DFT results

C₁₀H₄N₄S₄ (space group P2₁/c, no. 14) by r²SCAN+rVV10 → average volume per atom 13 Å³/atom; vs experimental value: volume 13.06 Å³/atom (291 K, diffraction)
Ag₂CdGeSeTe₃ (space group P1, no. 1) by PET-OMat-S (machine-learned potential) (remark: doubtful: a label or description may not fit the structure that was computed) → average volume per atom 32 Å³/atom
B₅P₂AsSb₂ (space group R3m, no. 160), ordered, space group R3m, 0% unlike pairs by DFT-PBEsol → average volume per atom 14 Å³/atom
Fe₄Sb₄Se₃S (space group P1, no. 1), at 5 GPa by DFT-PBEsol → average volume per atom 17 Å³/atom
ScInPbCl₆ (space group P312, no. 149), uniaxial strain ∥ [0001]: +1% by DFT-PBEsol → average volume per atom 31 Å³/atom
Cd₂Hg₄S₃Se₃ (space group Cm, no. 8), biaxial ε_∥ = -2.4%, (100) plane by PET-MAD-S 1.6 (machine-learned potential) → average volume per atom 27 Å³/atom
Ge₂HgS₂Te (space group P-3m1, no. 164), at 4.5 GPa by TM → average volume per atom 20 Å³/atom
HfZr₂PtTe₈ (space group P2/m, no. 10) by DFT (LDA) → average volume per atom 27 Å³/atom
BaYSe₂F (space group P4/mmm, no. 123) by DFT-PBEsol → average volume per atom 26 Å³/atom
Ba₃Zn₂Sn₂Pb₂ (space group Cm, no. 8) by DFT-r2SCAN → average volume per atom 34 Å³/atom
NbMoSeTe3 (space group P-6m2), -2.25% uniaxial strain along [1-100] by r²SCAN+rVV10 → average volume per atom 25 Å³/atom
PdSi (space group C2/m, no. 12) by DFT-PBEsol → average volume per atom 15 Å³/atom; vs experimental value: PdSi (Pnma): volume 14.65 Å³/atom (diffraction)